tetragonal zircon BiVO4 [I41/amd], -0.8% biaxial strain in the (001) plane; MACE-MPA-0 (machine-learned potential); cell volume per atom: 14.6 Å3/atom; vs measured: unstrained BiVO4 (I41/amd): volume = 14.63 Å³/atom (diffraction)
Sc3SeP2 [Immm]; HSE06; lowest optical-branch frequency at the BZ center (negative for an imaginary mode): 128.8 cm^-1
Au4Sc [I4/m]; PBEsol; formation energy per atom: -0.59 eV per atom; vs measured: formation enthalpy = -286.5 kJ/mol (high-temperature direct synthesis calorimetry)
defect chalcopyrite HgAl2Se4 [I-4]; PET-OMAD-S (machine-learned potential); Voigt–Reuss–Hill shear modulus: 19.54 GPa; VRH-averaged elastic modulus E: 49.55 GPa; elastic modulus C11: 51.59 GPa; elastic modulus C12: 23.04 GPa; elastic modulus C13: 29.72 GPa; elastic modulus C33: 52.82 GPa
AlB2P2As [I-4m2], +1% biaxial strain in the (001) plane; r2SCAN; cell volume per atom: 15.3 Å3/atom
Ti2FeIr2PdAl2 [P-4m2], -1% biaxial strain in the (001) plane; AM05; net spin moment: 0.07 μB per atom
Au4Ge4Bi3Sb [P3m1]; TPSS; calculated E_gap: 0.00 eV
Ti2SSeTe2 [P3m1], on the lattice of Hf2SSeTe2; r²SCAN+D3(BJ); lowest optical-branch frequency at the BZ center (negative for an imaginary mode): 10.87 cm^-1